Formula	Symmetry	Functional	Remark	Result	experiment
RhAgO2	No. 194	HSE06	-	calculated energy gap 2.1 eV	RhAgO2 (R-3m): optical gap 1.7 eV (the onset of absorption, at an unstated temperature, by diffuse reflectance, on a powder in KBr)
H2N–Si(μ-O)Si(NH)–NH2 dimer unit	-	VASP (PBE, half hole)	-	O 1s BE shift -0.66 eV; Si 2p core-level shift of the right atom 1.71 eV	-
Ge(111) covered with ⅓ ML each of As, CN and P	-	GGA-PBEsol	counted from the hydrogen-terminated face	surface stress change 2.57 N/m	-
Al3LaC3	No. 160	r²SCAN	-	formation energy from the elements -0.2 eV per atom	-